Ru4TaSc3 (space group I4/mmm, No. 139); r²SCAN; bulk modulus: 183 GPa
HgNa4Se3 (space group Cc, No. 9); r²SCAN+rVV10; bulk modulus: 21 GPa
ZnCd2MgS4 (space group I-42m, No. 121); r²SCAN+rVV10; bulk modulus: 66 GPa
MoNb2O8 (space group P1, No. 1); r²SCAN+rVV10; bulk modulus: 149 GPa
Sc4TlS3 (space group P63/mmc, No. 194); r²SCAN; bulk modulus: 92 GPa
Sc6Ru7Al16 (space group Fm-3m); r²SCAN+rVV10; bulk modulus: 142 GPa
Pd5Fe3 (space group Cmmm, No. 65); r²SCAN; bulk modulus: 180 GPa
V3Ta2Si (space group P63/mmc, No. 194); r²SCAN; bulk modulus: 207 GPa
V3MoO6 (space group R3); r²SCAN+U; bulk modulus: 216 GPa
AlSbTe (space group Pnma); r²SCAN+rVV10; bulk modulus: 27 GPa
Mo2PrNaO8 (space group I-4, No. 82); r²SCAN; bulk modulus: 76 GPa
alpha-Cu3V2O8 (space group P-1); r²SCAN+U; bulk modulus: 78 GPa; vs lab value: bulk modulus = 52 GPa (high-pressure synchrotron X-ray diffraction)
CaPd2Pt3 (space group P6/mmm); r²SCAN; bulk modulus: 166 GPa
Pr2TeO6 (space group P212121, No. 19); r²SCAN; bulk modulus: 125 GPa
Ca2RaO3 (space group P-3m1, No. 164); r²SCAN; bulk modulus: 93 GPa
BiRhCa (space group Pnma, No. 62); GGA-PBEsol; bulk modulus: 80 GPa